Calculated properties

PBEsol+SOC predicts that Pd2CuAl4 (space group P4/mmm) has a mean density of states in a window of roughly ±0.2 eV centred on E_F of 0.284 states/eV per atom.

DFT-r2SCAN predicts that LaAuSb2 (space group P4/nmm) (on the lattice of LaCoSb2) has a nearest-neighbor distance averaged over all atoms of 3.003 Å and a ⟨d_NN⟩ (Au site, 4-fold coordination) of 2.827 Å.

r2SCAN50+SOC gives Si3Sn (space group P2/m, No. 10) (remark: doubtful) a calculated E_gap of 2.1 eV.

DFT-PBEsol predicts that Ba2RuZnO6 (space group Fm-3m) (-2% uniaxial strain along [111]) (remark: not the ground state) has a net spin moment of 0.2 μ_B/atom.

HISS predicts that GaNi (space group Cmcm, No. 63) (constrained to the NbGa lattice) (remark: without LO-TO splitting) has a highest optical phonon frequency at Γ of 158 1/cm.

DFT-r2SCAN predicts that NiSnZr (space group P6_3mc, No. 186) (constrained to the ZrPdSn lattice) has a mean density of states in a window of roughly ±0.2 eV centred on E_F of 0.204 states/eV per atom.

DFT-PBEsol gives GaNiRhSc (space group F-43m, No. 216) a lowest zone-centre optic mode frequency (negative when imaginary) of 148.0 1/cm.

DFT (LDA) gives CrO2 (space group Fm-3m, No. 225) (constrained to the WO2 lattice) a lowest zone-centre optic mode frequency (negative when imaginary) of 233.2 1/cm.

DFT-r2SCAN gives Si7C (space group Pm) (on the lattice of Ge7C) a mean density of states in a window of roughly ±0.2 eV centred on E_F of 0.043 states/eV per atom.

DFT-HSE06 predicts that AlSbO4 (space group Cmmm) has a cell volume per atom of 10 Å³/atom.

DFT (LDA) predicts that scheelite-type CaMoO4 (space group I4_1/a, No. 88) (-2% isotropic strain within the (001) plane) has a cell volume per atom of 12 Å³/atom. Experiment gives unstrained CaMoO4 (I41/a) a volume of 12.98 Å³/atom (diffraction).

GFN1-xTB (tight binding) gives Al3As5BIn (space group R3m, No. 160) a cell volume per atom of 21 Å³/atom.

rVV10 gives S4Te2Zr3 (space group P-3m1, No. 164) (under 3 GPa pressure) a cell volume per atom of 24 Å³/atom.

PET-MAD-S 1.6 (machine-learned potential) gives Pb3MgS4 (space group R-3m) a shear modulus (VRH average) of 29.22 GPa, an E_VRH of 75.44 GPa, an elastic stiffness coefficient c11 of 89.27 GPa, an elastic stiffness coefficient c12 of 40.18 GPa, an elastic stiffness coefficient c13 of 46.27 GPa and an elastic stiffness coefficient c33 of 99.71 GPa.

DFT-PBEsol predicts that Br3ClCsMgRb (space group Imm2, No. 44) has a shear modulus (VRH average) of 8.28 GPa, an E_VRH of 21.65 GPa, a maximum zone-centre phonon frequency ω_max of the modelled cell of 242.4 1/cm, a ΔH_mix relative to RbCsMgCl4 (I4mm) and RbCsMgBr4 (I4mm) of -6.603 meV atom⁻¹, a Poisson's ratio from the Hill-averaged bulk and shear moduli of 0.307 and an isotropic aggregate V_P of 2.825 km s⁻¹.

DFT-PBEsol predicts that MoNbW2 (space group P-1, No. 2) has an isotropic aggregate V_P of 5.539 km s⁻¹, a polycrystalline transverse sound velocity of 2.942 km s⁻¹ and a Debye temperature from elastic wave velocities of 388.8 K.

PET-OMAD-S+D3(BJ) (machine-learned potential) gives HfS3Se3Sn2 (space group P3m1, No. 156) a formation energy per atom of -0.8 eV per atom.

BEEF-vdW predicts that PbTi3 (space group Cmcm, No. 63) has a cell volume per atom of 19 Å³/atom.

optB86b-vdW gives NiV2 (space group Fmmm, No. 69) a lowest zone-centre optic mode frequency (negative when imaginary) of 136.6 1/cm.

PBEsol+DMFT predicts that PdRuTi4 (space group P4/mmm, No. 123) has a long-time d-shell moment in the paramagnet (maximum over sites) of 0.132 Bohr magnetons, a highest instantaneous on-site magnetic moment of the d electrons of 1.669 Bohr magnetons and a quasiparticle mass renormalization of 1.164.

TM predicts that rutile HfO2 (space group P42/mnm) (+2% biaxial strain in the (001) plane) has a total energy per atom referenced to zero strain of 10.95 meV atom⁻¹ and a mean in-plane normal stress in the tension-positive convention of 7.163 GPa.

DFT (LDA) predicts that MoNi3 (space group Pmmm) (on the lattice of MoPt3) has a mean density of states in a window of roughly ±0.2 eV centred on E_F of 1.498 states/eV per atom and a mean Fermi velocity ⟨v_F⟩ of 2.335 10⁵ m/s.

DFT-PBEsol predicts that CaAl2O4 (space group Fd-3m) has a hole effective mass (harmonic mean over directions) of 2.744 m_0, a shear modulus (VRH average) of 50.24 GPa, an E_VRH of 137.2 GPa, an elastic stiffness coefficient c11 of 199.1 GPa and an elastic stiffness coefficient c12 of 156.1 GPa.

DFT-r2SCAN gives Ga4Ti2Y (space group I4/mmm, No. 139) a phonon contribution to the basal-plane electrical resistivity at room temperature of 53.60 micro-ohm cm, a phonon-limited resistivity along the c axis at room temperature of 26.09 micro-ohm cm, a dimensionless electron–phonon coupling λ_el-ph of 0.446 and an electron mean free path at room temperature of 4.545 nm.

B3PW91 predicts that K2AgSb (space group Cmcm) (-0.75% uniaxial strain along [100]) has a calculated E_gap of 2.1 eV.

GFN1-xTB (tight binding) predicts that CdPb4Se4Te (space group I4/m, No. 87) has a shear modulus (VRH average) of 27.13 GPa, an E_VRH of 69.82 GPa, an elastic stiffness coefficient c11 of 104.3 GPa, an elastic stiffness coefficient c12 of 0.83 GPa, an elastic stiffness coefficient c13 of 26.76 GPa and an elastic stiffness coefficient c33 of 220.1 GPa.

DFT-r2SCAN gives CuSiSr (space group P-6m2, No. 187) a mean density of states in a window of roughly ±0.2 eV centred on E_F of 0.525 states/eV per atom, a mean Fermi velocity ⟨v_F⟩ of 5.485 10⁵ m/s, an unscreened plasma energy averaged over polarisation directions of 4.919 eV, an ab-plane unscreened plasma frequency of 5.910 eV, a bare c-axis plasma frequency ω_p,c of 1.654 eV and an orientation-averaged ρλ product of 14.78 10⁻¹⁶ Ω m².

DFT-r2SCAN gives IrTa (space group P4/mmm, No. 123) a unit cell dimension a of 2.866 Å, a length of lattice vector c of 3.854 Å, a ρ_calc of 19.57 g cm⁻³, a nearest-neighbor distance averaged over all atoms of 2.797 Å and a minimum distance from Ir to any other atom of 2.797 Å.

HSE06+D3 gives BrHILa (space group R3m, No. 160) a calculated min. direct gap of 4.508 eV.

DFT (LDA) gives GeHf2 (space group I4/mcm, No. 140) a mean density of states in a window of roughly ±0.2 eV centred on E_F of 0.401 states/eV per atom.

DFT-PBEsol gives HgPtS2 (space group P3m1, No. 156) a unit cell dimension a of 3.520 Å, a ρ_calc of 8.452 g cm⁻³ and a nearest-neighbor distance averaged over all atoms of 2.598 Å.

DFT-r2SCAN gives KNaCdSnS4 (space group I-4) a lowest zone-centre optic mode frequency (negative when imaginary) of 71.28 1/cm.